Calculated properties

crystal  space group  system  theory  remark  result  observed
trigonal AlYO₃  P3m1  -  SevenNet-l3i5 (machine-learned potential)  doubtful: the cell is unstable against strain in DFT  single-crystal elastic constant C44 39.61 GPa; polycrystalline Poisson's ratio ν (Hill average) 0.292; isotropic aggregate VP 5.655 km/s; polycrystalline shear wave velocity 3.064 km/s; ΘD (elastic) 437.3 K  AlYO3 (Pnma): longitudinal speed of sound 8.13 km/s (at room temperature, from the elastic moduli and density); AlYO3 (perovskite structure, Pnma): transverse speed of sound 4.57 km/s (polycrystal)
L12 FePd3  Pm-3m  -  GGA-PBE  -  single-crystal elastic constant C44 93.29 GPa; max. atomic spin moment ms 3.297 μB; polycrystalline Poisson's ratio ν (Hill average) 0.324; isotropic aggregate VP 4.944 km/s; polycrystalline shear wave velocity 2.524 km/s; ΘD (elastic) 343.8 K  C44 90 GPa (L12 ordered (Cu3Au type), 80 K), ordered moment 2.7 μB (Cu3Au type, for Fe)
rhombohedral BaCaF₂Br₂  R3m  -  SevenNet-l3i5 (machine-learned potential)  -  single-crystal elastic constant C44 8.80 GPa  -
HfN  Fm-3m  on the lattice of InN  GGA-PBE  -  single-crystal elastic constant C44 94.08 GPa; polycrystalline Poisson's ratio ν (Hill average) 0.225; isotropic aggregate VP 4.904 km/s; polycrystalline shear wave velocity 2.922 km/s; ΘD (elastic) 406.6 K  unstrained HfN (Fm-3m): C44 150 GPa (295 K, neutron scattering); unstrained HfN (NaCl type, Fm-3m): Debye temperature 291 K (298 K, diffraction, X-ray Debye-Waller factors); unstrained HfN (cubic, Fm-3m): Poisson's ratio 0.25
2H-Ge  -  -  PET-OMat-S (machine-learned potential)  -  single-crystal elastic constant C44 34.42 GPa  -
rhombohedral ZnSnN₂  R-3m  on the lattice of ZnGeN2  MACE-MPA-0 (machine-learned potential)  -  single-crystal elastic constant C44 78.46 GPa; polycrystalline Poisson's ratio ν (Hill average) 0.347; isotropic aggregate VP 7.334 km/s; polycrystalline shear wave velocity 3.548 km/s; ΘD (elastic) 549.4 K  -
rhombohedral ZnHgSeTe  R3m  -  PET-OMat-S (machine-learned potential)  -  single-crystal elastic constant C44 15.48 GPa; polycrystalline Poisson's ratio ν (Hill average) 0.321; isotropic aggregate VP 3.110 km/s; polycrystalline shear wave velocity 1.597 km/s; ΘD (elastic) 171.1 K  -
tetragonal LaCo₂GeSi  I4mm  -  MACE-MPA-0 (machine-learned potential)  -  single-crystal elastic constant C44 78.37 GPa  -